Computed values

HSE06@PBE predicts that a 2D sheet of Ge2SSe (remark: doubtful: the step to a band edge, which was taken from another method's bands, may not hold here) has a calculated band gap of 1.40 eV.
PBE0 gives Sc2InN3 (No. 71) a calculated band gap of 2.96 eV.
WC gives Sn3C2Ge (P3m1) a calculated band gap of 0.00 eV.
PBE+D3(BJ) predicts that chalcopyrite AlAgTe2 (+0.75% biaxial strain in the (001) plane) has a calculated band gap of 1.34 eV. Experimentally, unstrained AlAgTe2 (I-42d) has a band gap of 2.27 eV (300 K, room-temperature measurement quoted from Tell et al.).